With PET-MAD-S 1.6 (machine-learned potential), we obtain for Hf2TiGeC4 in P3m1 a lowest ω_opt(Γ) (< 0 if imaginary) of 60.32 cm⁻¹, an average lattice thermal conductivity at 300 K of 34.17 W/mK, a 300 K lattice thermal conductivity (LTC) transverse to the c axis of 45.36 W/mK, a c-axis phonon thermal conductivity κ_ph at T = 300 K of 11.79 W/mK and a directionally averaged lattice thermal conductivity at 300 K without isotope scattering of 37.06 W/mK.

With MS-PBEl, we obtain for orthorhombic tantalum tungsten molybdenum phosphide TaWMo2P4 in Pmm2 a calculated bandgap energy of 0.00 eV.

With PBEsol, we obtain for cubic intermetallic NbPt3 in Pm-3m (constrained to the NbRh3 lattice) a lowest ω_opt(Γ) (< 0 if imaginary) of 134.7 cm⁻¹.

With r²SCAN-L, we obtain for cubic BaFeO3 in Pm-3m (biaxially strained by -1.2% in the (111) plane) a cell volume per atom of 11.9 Å3/atom. When unstrained BaFeO3 (R3m) is measured, the volume is 13.08 Å³/atom (293 K, diffraction).

Calculations on CdSnS2 in C2/m (-1.2% biaxial strain in the (001) plane) with r2SCAN yield a cell volume per atom of 22.2 Å3/atom.

With PBEsol, we obtain for tetragonal intermetallic Mo4Ru3Al in P4/mmm (constrained to the Ta4Ru3Al lattice) a density of states within about 0.2 eV of the Fermi energy of 1.066 states/eV per atom.

With r2SCAN, we obtain for orthorhombic Cd4HgS4Te in Imm2 (biaxially strained by -2% in the (001) plane) a lowest ω_opt(Γ) (< 0 if imaginary) of 25.44 cm⁻¹.

With PBEsol, we obtain for tetragonal tantalum tetratelluride in P4/mcc (+1.6% [001] uniaxial strain) an E(ε) − E(0) of 2.207 meV/atom and a uniaxial normal stress (compression negative) of 1.519 GPa.